DFT results

Compound, Symmetry, Method, Formation energy [eV per atom], observed
eulytite (bismuth orthosilicate), -, r²SCANh, -2.18, -
Pb3(B3O7)(NO3), "Pnma, orthorhombic", r²SCAN0, -1.73, -
bismuth oxyiodate, "Pca2_1, orthorhombic", PBEsol, -0.84, -
spinel iron chromium sulfide, -, PBE, -0.63, "formation enthalpy -488 kJ/mol, or -0.723 eV per atom (at 298 K, by galvanic cell measurements)"
chalcopyrite CdGeP2, I-42d, r²SCAN+D4, -0.17, "formation enthalpy -97.2 kJ/mol, or -0.252 eV/atom"
gamma-silicon nitride, -, BLYP, -0.71, "formation enthalpy -776 kJ/mol (powder, oxide melt drop solution calorimetry)"
PrPt, Pnma, r2SCAN, -1.23, "PrPt (Cmcm): formation enthalpy -206.9 kJ/mol (298 K, high temperature calorimetry)"
dysprosium arsenide, "Fm-3m, cubic", AM05, -1.54, formation enthalpy -78.1 kcal/mol (NaCl structure)
CsDyZnTe3, "Cmcm, orthorhombic", B3LYP, -1.34, -
MgCu2-type CePt2, -, vdW-DF3-opt2, -1.00, -
monoclinic lithium zirconate, -, "PET-OMat (a learned potential that was trained on PBE), at its own relaxed structure and not DFT's", -2.75, formation enthalpy -1762.3 kJ/mol (298 K)
zircon-type LuPO4, I41/amd, rVV10, -3.10, "formation enthalpy -1956 kJ/mol (powder, 298.15 K, oxide-melt solution calorimetry)"